Computed values

formula, space group, system, method, remark, result, observed
YZrCu2Ga2, #187, -, HSE06, -, lowest optical phonon at the zone centre (negative if imaginary) 83.40 cm⁻¹, -
Zr4SnPN2, #187, -, PBEsol, without LO-TO splitting, highest zone-center phonon 505 cm-1, -
Sr2RuAuSi2, #115, -, mBEEF, -, density of states within about 0.2 eV of the Fermi level 0.339 states/eV per atom, -
BaSrLaTaO6, #146, -, LDA, -, energy of mixing from Ba2LaTaO6 and Sr2LaTaO6 in the R-3 structure 3.614 meV/atom, -
ordered AlP0.8As0.2, #82, -, PBEsol, -, static dielectric constant 11, -
chalcopyrite copper indium sulfide, #122, -, r2SCAN, -, volume 21 Å³/atom, volume 21.04 Å³/atom (diffraction)
Hf2Zr3TiN6, #189, -, PBEsol, -, volume 11 Å³/atom, -
Ba2AgCuBi2, P-6m2, -, r2SCAN, -, density of states within about 0.2 eV of the Fermi level 0.025 states/eV per atom, -
RbBaSrO6Br, #160, -, r2SCAN, without LO-TO splitting, highest zone-center phonon 629 cm-1, -
Ti6NbMoGe4, #12, -, r2SCAN, -, volume 16 Å³/atom, -
Ba4Sr2Te3S3, Cm, -, PET-OMat-S (machine-learned potential), -, bulk modulus 34 GPa, -
PSF3 (thiophosphoryl fluoride), #31, under an applied pressure of 1 GPa, PBEsol+D3, -, theoretical smallest direct gap 4.188 eV, -
YZn2Ge, P4/mmm, +1.6% biaxial strain in the (001) plane, PET-OMAD-S (machine-learned potential), -, lowest optical phonon at the zone centre (negative if imaginary) 47.92 cm⁻¹, -
CoCu5, #123, -, HSE06, -, density of states within about 0.2 eV of the Fermi level 0.315 states/eV per atom; spin polarisation near the Fermi level -23.84 %; largest spin moment on one atom 2.313 μB, -
CdPbTeO6, P312, -, PBEsol, -, formation energy -1.0 eV/atom, -
Ta2ZrTiN4, #156, -, PBEsol, -, elastic constant C33 613.8 GPa; elastic constant C44 126.2 GPa; Poisson's ratio (Hill average) 0.272; longitudinal speed of sound in a polycrystal 6.993 km/s; transverse speed of sound in a polycrystal 3.911 km/s; elastic Debye temperature 592.5 K, -
MgHg3S3Te, Pmn21, -, HSE06, -, volume 27 Å³/atom, -
MgAgAs, P4/nmm, on the lattice of MgAgSb, HSE06, without LO-TO splitting, highest zone-center phonon 202 cm-1, -
Sc2ZrTe4, Cmmm, -, r2SCAN, without LO-TO splitting, highest zone-center phonon 226 cm-1, -
InAl2Te3, #12, -, HSE06+D3(BJ), -, bulk modulus 28 GPa, -
YAlGe, #63, -, PBEsol, -, formation energy -0.6 eV/atom, -
Pd5Sn, #155, -, RPA@r2SCAN, -, formation energy -0.4 eV/atom, -
RbMgN3O6, R3, -, PBEsol, -, static dielectric constant 7, -
ordered In0.8Al0.2P, #160, -, optB88-vdW, -, electron effective mass 0.07 m_e, -